Pb2RbCl5 (space group P2_1/c); r2SCAN0; calculated bandgap energy: 5.61 eV [measured: band gap = 4.83 eV (monoclinic)]
Cu3Bi6S10I (space group Pnma); rVV10; cell volume per atom: 24.9 Å³ per atom [measured: volume = 23.98 Å³/atom (296 K, diffraction)]
hcp cadmium metal; r2SCAN+D4; K0: 52 GPa [measured: bulk modulus = 46.7 GPa (hcp)]
alunite (KAl3S2O14H6); BLYP; elastic constant C33: 48.0 GPa; elastic constant C44: 28.8 GPa; elastic constant C66: 57.4 GPa
half-Heusler ZrCoSb (space group F-43m); HSE; shear modulus (isotropic average): 90.5 GPa; orientation-averaged Young's modulus: 227 GPa; effective isotropic Poisson ratio: 0.253; elastic constant C11: 307 GPa; elastic constant C12: 76.6 GPa; elastic constant C13: 76.6 GPa [measured: Young's modulus = 207 GPa (half-Heusler, polycrystal, PEM)]
hexavanadium tridecaoxide (space group C2/m); revPBE; a-axis lattice constant: 11.975 Å; b-axis lattice constant: 3.693 Å; lattice parameter c: 10.427 Å; lattice angle β: 100.67 deg [measured: a = 11.922, b = 3.68, c = 10.138 Å (on the paper's own axes)]
KInS2 (space group C2/c), on the r2SCAN+rVV10 structure; HLE17; calculated bandgap energy: 2.81 eV
mullite-type Mn2BiO5; revPBE+D3 (remark: D3 may have made this false); enthalpy of formation: -1.57 eV/atom